According to r²SCAN, tetragonal Ba2CoAuN (P4/mmm, no. 123) (ε_biax = +0.5% in the (001) plane) has an average volume per atom of 23.6 A^3/atom.

According to r²SCAN, HfTiP (P-62m) has an average volume per atom of 16.0 A^3/atom.

According to MACE-MPA-0 (machine-learned potential), PdCoSn (P4/nmm) has an average volume per atom of 16.3 A^3/atom.

At the GFN1-xTB (tight binding) level, tetragonal Pb4HgSeTe4 (I4/mmm, no. 139) shows an average volume per atom of 29.0 A^3/atom.

According to PET-OMat-S (machine-learned potential), orthorhombic ordered Mg0.5Cd0.5S0.75Se0.25 (Cmm2, no. 35) has an average volume per atom of 25.5 A^3/atom.

At the GGA-PBEsol level, monoclinic Sc2HfNiCu2Al3 (Cm, no. 8) shows an average volume per atom of 15.9 A^3/atom.

At the r²SCAN level, hexagonal Pt5Au (P-62m, no. 189) shows an average volume per atom of 15.7 A^3/atom.

According to r²SCAN+D3(BJ), SbGaSe2Te (Cm) has an average volume per atom of 28.2 A^3/atom.

According to MACE-MPA-0+D3(BJ) (machine-learned potential), triclinic ordered CuBS0.5Se1.5 (P1, no. 1) has an average volume per atom of 16.2 A^3/atom.

According to LDA, orthorhombic ordered CoS0.25Se0.75 (Pmn21, no. 31) has an average volume per atom of 15.0 A^3/atom.

At the rVV10 level, monoclinic C2Br3N (P21/c, no. 14) (at 1.5 GPa) shows an average volume per atom of 22.5 A^3/atom.

According to r²SCAN, tetragonal Ti2Co4ZnAl (P4/mmm, no. 123) has an average volume per atom of 12.0 A^3/atom.

According to GGA-PBEsol, AgLuS2 (R-3m) has an average volume per atom of 19.7 A^3/atom.

At the r²SCAN level, orthorhombic BeZn2SeTe2 (Imm2, no. 44) shows an average volume per atom of 24.5 A^3/atom.

According to HSE06, triclinic C14H18Br2At2N2 (P-1, no. 2) (+0.75% [100] uniaxial strain) has an average volume per atom of 15.4 A^3/atom.

According to GGA-PBEsol, orthorhombic ordered MgS0.25Se0.75 (Amm2, no. 38) (ε_biax = +2.4% in the (001) plane) has an average volume per atom of 25.4 A^3/atom.

At the GGA-PBEsol level, ScIn2SiS2 (C2/c) shows an average volume per atom of 21.3 A^3/atom.

According to GGA-PBEsol, tetragonal ordered LaAs0.8Sb0.2 (I4/mmm, no. 139) (ε_biax = +0.75% in the (001) plane) has an average volume per atom of 29.9 A^3/atom.

According to HSE06, ScZr2Au3Al3 (Amm2) has an average volume per atom of 18.5 A^3/atom.

According to GGA-PBEsol, hexagonal Pt7Ge3Si (P-6m2, no. 187) (remark: doubtful: it relaxed to a cell whose proportions differ from the given one's by over 8%) has an average volume per atom of 15.7 A^3/atom.

According to GGA-PBEsol, orthorhombic MoNi5 (Cmmm, no. 65) has an average volume per atom of 11.1 A^3/atom.

At the r²SCAN+SOC level, orthorhombic AuIn (Pnma, no. 62) (+2.4% [100] uniaxial strain) shows an average volume per atom of 21.1 A^3/atom.

According to r²SCAN, monoclinic SrAuO2 (C2/m, no. 12) (-1% [010] uniaxial strain) has an average volume per atom of 15.8 A^3/atom.

According to HSEsol, A15 Cr3Ru (Pm-3n) has an average volume per atom of 11.6 A^3/atom.

In experiments on Li2HfF6 (P-31m) at ambient pressure, the volume is 11.06 Å³/atom (293 K, diffraction). According to vdW-DF3-opt2, trigonal Li2HfF6 (lithium hexafluorohafnate) (P-31m, no. 162) (at 9 GPa) has an average volume per atom of 9.9 A^3/atom.

At the rev-vdW-DF2 level, hexagonal W3TiSe8 (P-6m2, no. 187) shows an average volume per atom of 20.9 A^3/atom.

According to r²SCAN, monoclinic ordered In0.8Al0.2N (Cm, no. 8) (ε_biax = -1.5% in the (001) plane) has an average volume per atom of 14.2 A^3/atom.

According to r²SCAN, trigonal ordered Ti1.5Zr0.5BiP (P3m1, no. 156) has an average volume per atom of 19.6 A^3/atom.

At the HSE06 level, cubic ordered ZrRhSb0.75As0.25 (P-43m, no. 215) shows an average volume per atom of 20.0 A^3/atom.

According to r²SCAN, rhombohedral Y4Cu2ZnGa (R-3m, no. 166) has an average volume per atom of 21.9 A^3/atom.

According to rVV10, triclinic C8H8OSe2 (P-1, no. 2) (at 2 GPa) (remark: doubtful: the cell isn't fully relaxed) has an average volume per atom of 9.8 A^3/atom.

According to r²SCAN+rVV10, rhombohedral Pb3Te4 (R-3m, no. 166) has an average volume per atom of 34.1 A^3/atom.